## Ba2CN2O (space group R-3m)
MACE-MPA-0 (machine-learned potential) results
mean atomic volume: 20.8 Å^3/atom

## layered lithium niobite, biaxially strained by +2% in the (10-10) plane
HISS results
lowest zone-centre optic mode frequency (negative when imaginary): 58.93 cm-1

## cubic magnesium peroxide, biaxially strained by -1.5% in the (001) plane
HISS results
calculated E_gap: 8.04 eV
experimental value: MgO2 (Pa-3): optical gap = 4.41 eV (nanostructure, UV-Vis absorption)

## Hg2Mg3Se5 (space group R3m)
DFT (LDA) results
electron effective mass: 0.05 mₑ

## LuMo5 (space group P4/mmm), -1% uniaxial strain along [100]
DFT-HSE06 results
remark: without LO-TO splitting
ω_max(Γ): 278 cm-1

## D019 Co3W, -3% biaxial (0001) strain at constant perpendicular cell length
DFT-PBEsol results
net magnetization: 0.13 μ_B/atom

## CaCAs2 (space group R-3m)
PET-MAD-S 1.6 (machine-learned potential) results
mean atomic volume: 29.3 Å^3/atom

## Cs2GeF2Cl4 (space group I4/mmm), at 2 GPa
DFT-PBEsol results
remark: without LO-TO splitting
ω_max(Γ): 555 cm-1